DFT results

Formula	Space group	Case	measured	Theory	Result
WC-type NbN	-	ε_biax = -0.5% in the (0001) plane	unstrained NbN (P-6m2): volume 10.44 Å³/atom (diffraction)	GGA-PBE	volume per atom 10.8 Å^3/atom
HfVSe4	-	two-dimensional (2D) nanosheet, with the lattice vectors of HfVS4	-	GGA-PBE	total magnetic moment per atom 0.18 μB/atom
Na6O2BrI	No. 123	ε_biax = -0.5% in the (100) plane	-	GGA-PBE	volume per atom 20.3 Å^3/atom
3C-SiC	F-43m	-	smallest direct gap 6.0 eV (3C, 298 K)	GGA-PBE	calculated minimum vertical band gap 4.527 eV
CSi2	No. 164	ε_[11-20] = -0.75%, uniaxial	-	Tersoff (force field)	strain energy Es 0.677 meV atom⁻¹; uniaxial stress σ (positive in tension) -2.242 GPa
HfZr2Fe	No. 123	-	-	PET-OMat-S (machine-learned potential)	C44 21.72 GPa; νH 0.353; polycrystalline longitudinal elastic wave velocity vl 4.086 km s⁻¹; polycrystalline transverse sound velocity 1.949 km s⁻¹; θD from elastic constants 243.4 K
SrCaNb2O6	No. 123	-	-	PW91	DOS within ~0.2 eV of EF 0.258 states/eV per atom
ScInGa2O6	No. 146	R3-ordered, unlike-pair fraction 38%	-	HSE	calculated band gap 4.52 eV
WRuN2	No. 156	at p = 10 GPa	-	r²SCAN	calculated band gap 0.00 eV
Mo4RuCo	No. 166	at p = 6 GPa	-	LDA	DOS within ~0.2 eV of EF 1.271 states/eV per atom
SrAl2TiO6	No. 155	at p = 1.5 GPa	-	r²SCAN	lattice parameter along the a axis 5.181 Å; lattice constant c 12.89 Å; ρ 4.747 g/cm3; average nearest-neighbor distance 1.907 Å; d_min(Ti–first shell) 1.911 Å; maximum first-shell bond length around titanium 1.911 Å
Na2VOF5	No. 144	-	-	PBE+U	volume per atom 13.4 Å^3/atom